Calculated properties

## tetragonal Tl3CuAs2Se2 (P-4m2, #115)
r2SCAN results
remark: without LO-TO splitting
ω_max(Γ): 187 cm⁻¹

## rhombohedral YLiS2 (R-3m, #166)
r2SCAN results
ρ: 3.252 g/cm³
average nearest-neighbor distance ⟨dNN⟩: 2.734 Å
cell parameter a: 3.909 Å
unit-cell edge length c: 18.52 Å
average distance from the Li site to its 6 nearest neighbors: 2.735 Å
experimental value: a = 3.898, c = 18.56 Å

## RhPtNiAl3 (P3m1)
PBEsol results
D(E) averaged from about 0.2 eV below to about 0.2 eV above EF: 0.516 states/eV per atom
C11: 301.5 GPa
C12: 155.0 GPa
C13: 124.6 GPa
C33: 329.4 GPa
C44: 30.44 GPa

## MnRu4Ga3 (R-3m), on the lattice of MnCo4Ga3
PET-OMat-S (machine-learned potential) results
lowest zone-center optical phonon frequency (negative if imaginary): 146.4 cm⁻¹

## Ag2Cu3Al3 (R32)
OFR2 results
D(E) averaged from about 0.2 eV below to about 0.2 eV above EF: 0.317 states/eV per atom

## orthorhombic La3As2S (Immm, #71)
HSE06 results
ΔHf: -2.04 eV per atom

## tetragonal SnZn2Te4 (I-4, #82)
LDA results
lowest zone-center optical phonon frequency (negative if imaginary): 53.07 cm⁻¹

## rhombohedral Pb4MgS5 (R3m, #160)
PBEsol results
remark: doubtful
average high-frequency dielectric constant: 7.273
orientationally averaged refractive index in the long-wavelength limit: 2.697

## tetragonal IrSr2H5 (I4mm, #107)
HSE12s results
calculated band gap: 1.09 eV

## tetragonal SrBaK2Sb2 (P-4m2, #115)
LDA results
average volume per atom: 41.4 A^3/atom

## hexagonal Rh5W (P-62m, #189)
PET-OMAD-S (machine-learned potential) results
C44: 119.9 GPa
Hill-averaged Poisson ratio: 0.313
polycrystalline P-wave velocity: 5.818 km s⁻¹
transverse wave speed cT in a polycrystalline solid: 3.036 km s⁻¹
ΘD (elastic): 422.6 K

## tetragonal CaSr3S3O (P4/mmm, #123)
PBEsol results
compression modulus: 59 GPa

## orthorhombic Na2RbH3 (Immm, #71)
r2SCAN results
electron effective mass m*: 0.68 mₑ

## rhombohedral Al3In5As4Sb4 (R3m, #160)
HSE06 results
calculated band gap: 0.16 eV

## hexagonal SnMo2N (P63/mmc, #194)
HSE06 results
ΔHf: 0.04 eV per atom

## Mg2Cd4TeSSe4 (C2/m), -2.25% biaxial strain in the (001) plane
PBEsol results
strain energy: 8.397 meV/atom
half-trace of the in-plane stress tensor (compression negative): -2.776 GPa